Simulation summary

SiTeO4 (Cmmm, no. 65)
functional: MACE-MPA-0+D3(BJ) (machine-learned potential)
formation enthalpy: -1.80 eV per atom

SnZnSeTe (R3m, no. 160)
functional: DFT-PBEsol
formation enthalpy: -0.29 eV per atom

NaS (Pm-3m, no. 221)
functional: DFT (r2SCAN)
remark: doubtful: it includes the strain energy of another functional's geometry
formation enthalpy: -0.60 eV per atom
experiment: Na2S2 (P-62m): formation enthalpy -397 kJ/mol, or -1.029 eV/atom (298 K)

Hf2NiO5 (Cmcm, no. 63)
functional: PBE+U
formation enthalpy: -3.27 eV per atom

Mo3WN4 (P-3m1, no. 164)
functional: DFT-PBE
remark: doubtful: it includes the strain energy of another functional's geometry
formation enthalpy: -0.34 eV per atom

AlInO3 (R3, no. 146)
functional: DFT-PBE
formation enthalpy: -2.16 eV per atom

rock-salt YSe
functional: DFT-PBEsol
formation enthalpy: -1.86 eV per atom

Fe10V2Dy (Immm, no. 71)
functional: DFT-PBE
formation enthalpy: -0.07 eV per atom

Ni3Pt2RuSi6 (P4mm, no. 99)
functional: optB88-vdW
formation enthalpy: -0.39 eV per atom

Sn2PbBaO6 (Pmm2, no. 25)
functional: SevenNet-l3i5 (machine-learned potential)
formation enthalpy: -1.77 eV per atom

Ac2ZnSn (Fm-3m)
functional: DFT-PBEsol
formation enthalpy: -0.44 eV per atom

Ru2WVO8 (Cmmm)
functional: DFT-PBEsol
formation enthalpy: -1.69 eV per atom

Mn2Ni2Ir2O9 (P-3c1)
functional: PBE+U
formation enthalpy: -1.38 eV per atom

Cd2Hg6SeSTe6 (R3m)
functional: DFT-PBE
remark: doubtful: it includes the strain energy of another functional's geometry
formation enthalpy: -0.20 eV per atom

Th2Ge (I4/mcm, no. 140)
functional: optB88-vdW
remark: doubtful: it includes the strain energy of another functional's geometry
formation enthalpy: -0.59 eV per atom

Al3PSb2 (I-4m2)
functional: DFT-PBEsol
formation enthalpy: -0.22 eV per atom

V12LaB6 (R-3m, no. 166)
functional: DFT-PBE
formation enthalpy: -0.25 eV per atom

FeRu (Pm-3m, no. 221)
functional: DFT-PBE
formation enthalpy: 0.18 eV per atom

TaSi3C2Ge2 (Cmm2, no. 35)
functional: DFT-PBEsol
remark: doubtful: it includes the strain energy of another functional's geometry
formation enthalpy: 0.31 eV per atom

TaYO4 (P-4m2, no. 115)
functional: DFT-PBE
remark: doubtful: it includes the strain energy of another functional's geometry
formation enthalpy: -3.03 eV per atom
experiment: TaYO4 (M' monoclinic, P2/c): formation enthalpy -2067 kJ/mol, or -3.571 eV/atom (powder, 298 K, oxide melt solution calorimetry with literature oxide enthalpies)

NbTaHf2N4 (P-6m2, no. 187), ordered P-6m2 structure with 20% unlike-atom pairs
functional: TPSS
remark: doubtful: it includes the strain energy of another functional's geometry
formation enthalpy: -1.44 eV per atom

Ga3B3N4P2 (P3m1, no. 156)
functional: MACE-MPA-0 (machine-learned potential)
remark: doubtful: it includes the strain energy of another functional's geometry
formation enthalpy: 0.12 eV per atom

ZrHfBa2O6 (P4/mmm, no. 123)
functional: DFT-PBE
remark: doubtful: it includes the strain energy of another functional's geometry
formation enthalpy: -3.51 eV per atom

RbTlF4 (P4/mbm)
functional: PET-MAD-S 1.6 (machine-learned potential)
formation enthalpy: -2.37 eV per atom

Bi2PbTe4 (I-4m2, no. 119)
functional: PET-MAD-S 1.6 (machine-learned potential)
formation enthalpy: -0.23 eV per atom
experiment: Bi2PbTe4 (R-3m): formation enthalpy -150 kJ/mol, or -0.222 eV/atom

CuCo2S4 (Fd-3m)
functional: MACE-MPA-0 (machine-learned potential)
formation enthalpy: -0.41 eV per atom

PtNi5Si3 (Amm2)
functional: DFT-PBE
formation enthalpy: -0.52 eV per atom

MoSTe (R3m, no. 160)
functional: rev-vdW-DF2
formation enthalpy: -0.60 eV per atom

TmN (Fm-3m)
functional: DFT (r2SCAN)
remark: doubtful: it includes the strain energy of another functional's geometry
formation enthalpy: -1.71 eV per atom
experiment: formation enthalpy -334 kJ/mol, or -1.73 eV/atom (rock salt)

Sn3Ge3P5N3 (P-6, no. 174)
functional: MACE-MPA-0 (machine-learned potential)
remark: doubtful: it relaxed to a cell whose proportions differ from the given one's by over 8%
formation enthalpy: 0.29 eV per atom

Na2H2SbI (Pm, no. 6)
functional: DFT-PBE
formation enthalpy: -0.40 eV per atom

fluorite-type Sn2Pt
functional: DFT-PBEsol
formation enthalpy: -0.48 eV per atom